Computed values

[HSE06+D3] YHBrI (P63mc), +1% strain applied along the [0001] axis: lowest ω_opt(Γ) (< 0 if imaginary) = 10.42 cm-1
[GGA-PBEsol] AuAlSe2 (P42/m): θD^el = 121.4 K
[GLLB-SC] Al5BN6 (P31m), ε = +3% along [0001], all other strain components zero: calculated direct band gap = 6.691 eV
[DD-RSH-CAM] β-cristobalite-type GeO2 (I-42d), +2.4% uniaxial strain along [001], other dimensions held: calculated direct band gap = 8.774 eV; vs observed: unstrained GeO2 (rutile, P42/mnm): band gap = 4.68 eV (10 K, optical absorption)
[vdW-DF-cx] YCo2P2 (I4/mmm): magnetic moment = 0.26 Bohr magnetons per atom
[HSE06] Hf2Sn (Cmmm): mean density of states in a window of roughly ±0.2 eV centred on EF = 0.492 states/eV per atom
[r²SCAN] Li2CdTi6C3 (Cm) (remark: doubtful): shear modulus (VRH average) = 35.02 GPa, Young's modulus E in the Hill approximation = 92.57 GPa, maximum zone-centre phonon frequency ω_max of the modelled cell = 673.4 cm-1, LiTi2C–CdTi2C mixing energy (R3m endmembers as reference) = -34.83 meV/atom, Hill-averaged Poisson ratio = 0.322, polycrystalline longitudinal elastic wave velocity vl = 5.661 km s⁻¹
[rVV10] Ti2TaAl (Fm-3m): mean atomic volume = 17.0 A^3/atom
[r²SCAN] HfRu2Ga (Immm): mean density of states in a window of roughly ±0.4 eV centred on EF = 0.838 states/eV per atom, maximum zone-centre phonon frequency ω_max of the modelled cell = 212.1 cm-1
[SevenNet-0 (machine-learned potential)] BaSeCl (Immm) (remark: without LO-TO splitting): top zone-centre optical mode = 210 cm-1
[r²SCAN] Ca3Mg (Pm-3m): mean density of states in a window of roughly ±0.2 eV centred on EF = 1.055 states/eV per atom
[SevenNet-l3i5 (machine-learned potential)] Cs3BrI2 (P-3m1): ΔHf = -1.73 eV/atom
[rVV10] SnW2Se6 (C2/m): lowest ω_opt(Γ) (< 0 if imaginary) = 55.67 cm-1
[DD-PBE0] Ti3SeO5 (P31m): calculated VBM–CBM gap = 3.18 eV
[MACE-MPA-0+D3(BJ) (machine-learned potential)] PbAl2HfSe6 (R-3): shear modulus (VRH average) = 22.06 GPa, Young's modulus E in the Hill approximation = 56.32 GPa, elastic stiffness c11 = 92.54 GPa, elastic stiffness c12 = 32.85 GPa, elastic stiffness c13 = 20.75 GPa, elastic stiffness c33 = 57.77 GPa
[r²SCAN] Mg3Ga (Pm-3m) (remark: without LO-TO splitting): top zone-centre optical mode = 286 cm-1